We ran DFT-r2SCAN on Pb₃Ge₂Se₂Te₃ (No. 44) (on the lattice of Pb3Sn2Se2Te3) (remark: without LO-TO splitting) and found that its highest zone-center phonon is 160 cm-1.
We ran SevenNet-l3i5 (machine-learned potential) on indium(III) nitride (InN) (No. 216) (-4.5% biaxial strain in the (110) plane, other dimensions held) (remark: without LO-TO splitting) and found that its highest zone-center phonon is 485 cm-1. Experiment gives InN (F-43m) a highest zone-centre phonon of 457 cm⁻¹ (film, Raman scattering).
We ran MACE-MPA-0 (machine-learned potential) on scandium oxysulfide (Sc₂O₂S) (No. 164) (remark: without LO-TO splitting) and found that its highest zone-center phonon is 449 cm-1.
When CrRh2 (Cmcm) is calculated with SevenNet-0 (machine-learned potential) (remark: doubtful: it relaxed to a cell whose proportions differ from the given one's by over 8%; without LO-TO splitting), the highest zone-center phonon is 250 cm-1.
We ran PET-OMat-S (machine-learned potential) on beta-NiMn (remark: without LO-TO splitting) and found that its highest zone-center phonon is 243 cm-1.
We ran DFT-r2SCAN on D03-ordered triiron aluminide (remark: without LO-TO splitting) and found that its highest zone-center phonon is 354 cm-1.
We ran MACE-MPA-0 (machine-learned potential) on ScCoFeGe₂ (No. 119) (-1.5% biaxial strain in the (001) plane) (remark: without LO-TO splitting) and found that its highest zone-center phonon is 266 cm-1.
We ran PET-MAD-S 1.6+D3(BJ) (machine-learned potential) on NaHS (P21/m) (remark: without LO-TO splitting) and found that its highest zone-center phonon is 2631 cm-1.
We ran DFT-HSE06 on HfRuSn (F-43m) (remark: without LO-TO splitting) and found that its highest zone-center phonon is 153 cm-1.
When B2NP (P-4m2) (at 8 GPa) is calculated with GFN1-xTB (tight binding) (remark: without LO-TO splitting), the highest zone-center phonon is 936 cm-1.
We ran PET-OMAD-S (machine-learned potential) on CdPbSTe (No. 25) (remark: without LO-TO splitting) and found that its highest zone-center phonon is 250 cm-1.
When Zr2CoAl8 (P4/mmm) is calculated with EAM (force field) (remark: doubtful: it relaxed to a cell whose proportions differ from the given one's by over 8%; without LO-TO splitting), the highest zone-center phonon is 290 cm-1.